sphalerite zinc telluride, -3.6% biaxial strain parallel to (001), zero out-of-plane strain by revPBE+D3(BJ) -> average electron effective mass 0.11 m₀; vs measured: unstrained ZnTe (F-43m): electron mass = 0.13 m_e